DFT results

gamma′-Pt3Al; EAM (force field); shear modulus (Hill average): 60.83 GPa; Young's modulus (Hill average): 168.6 GPa; elastic constant C11: 304.4 GPa; elastic constant C12: 215.6 GPa; elastic constant C44: 75.14 GPa; Poisson's ratio (Hill average): 0.385
Ba3In2O4S2 [I4/mmm], (101) surface plane, 4.2 Å film; optPBE-vdW; electron affinity: 4.05 eV
ScMnS2 [P4/mmm]; RPA@PBEsol (remark: doubtful: it includes the strain energy of another functional's geometry); energy of mixing from ScS and MnS in the Fm-3m structure: -20.86 meV/atom
Ga3P2As [P63mc], substitutional Cd on the Ga site (Cd(Ga)) (next to 1 As and 3 P), 1 in 24; HSE06 (remark: doubtful: it includes the strain energy of another functional's geometry); substitution energy: 1.72 eV
FrNa2Bi [Pmmn], (010) surface plane, 7.6 Å film; r2SCAN+D3(BJ)-ATM+SOC; electron affinity: 2.30 eV
TiMo3Se7Te [P1], substitutional Bi on the Se site (Bi(Se)) (site 3 of 7), 1 in 14; rVV10; substitution energy: 1.89 eV
Ca4PdIn [C2/c], (010) surface plane, 13.8 Å film; r²SCAN; surface energy: 0.54 J/m2
Sr2ZnO2I2 [I4/mmm], sheet, 3 layers; PBEsol; electron affinity: 3.75 eV
wolframite-type nickel molybdate [P2/c]; r2SCAN+rVV10 (remark: not the ground state); calculated widest gap near the Fermi level: 1.264 eV; calculated gap between filled and empty levels: 1.264 eV [observed: band gap 1.7 eV (polycrystal, 295 K, optical reflectance edge)]
Mg4Pt2Ag5Pd [Cm]; MACE-MPA-0 (machine-learned potential); formation energy: -0.36 eV/atom
Sr2Ca2Bi2S [I4/mmm], (100) surface plane, 12.9 Å film; r2SCAN+SOC (remark: doubtful: it includes the strain energy of another functional's geometry); surface energy: 0.63 J/m2
RuPd8 [I4/mmm]; PBEsol; density of states within about 0.4 eV of the Fermi level: 1.461 states/eV per atom; spin polarisation near the Fermi level: -0.25 %; largest spin moment on one atom: 1.458 μB
Ca3AgIn2 [P4/mmm]; r²SCAN; lattice constant a: 3.785 Å; lattice constant c: 11.40 Å; density: 4.653 g/cm³; mean distance to the nearest neighbour: 3.260 Å; shortest distance between two atoms: 3.218 Å
Sc5Si2Te2, (001) film, about 11 Å thick (on the ordered crystal's own axes), with Y for the outermost Sc; HSE06; work function: 2.56 eV
Sn3Ge4 [P-1], substitutional Sb on the Sn site (Sb(Sn)) (site 3 of 3), 1 in 12; LDA; density of states within about 0.4 eV of the Fermi level: 0.150 states/eV per atom
YScInN3 [Pmmn]; HSE06; calculated widest gap near the Fermi level: 2.279 eV; calculated gap between filled and empty levels: 2.279 eV
cubic strontium titanate [Pm-3m], substitutional Gd on the Ti site (Gd(Ti)), 7.14% Gd; PBEsol; lattice constant a: 3.920 Å; mean distance from the doped site to its 6 nearest neighbours: 2.166 Å; change in volume per atom: 2.269 %
Li4SrAs2 [R-3m], (11-20) surface plane, 6.6 Å film; PBEsol; ionization potential: 3.88 eV
Sc3Ni2Ga [P4/mmm]; PET-OMat-S (machine-learned potential) (remark: without LO-TO splitting); highest zone-center phonon: 258 cm-1
InSe3 [P1], atomically thin sheet, 1 layer; r2SCAN+D3(BJ); cleavage energy: 0.30 J/m2
Pb2CdSTe2 [P-3m1], (11-20) surface plane, 8.7 Å film; HSE06; surface energy: 0.13 J/m2
BaRh2In5 [Immm]; r²SCAN; formation energy: -0.53 eV/atom
Rh2PdZn3 [P4/mmm], (101) surface, 11.3 Å film; r2SCAN+D3(BJ)+SOC (remark: doubtful: it includes the strain energy of another functional's geometry); surface energy: 2.45 J/m2
Rb2MnHgCl6 [R-3]; HSE06 (remark: not the ground state; doubtful); hole mass (harmonic mean over directions): 0.577 m_e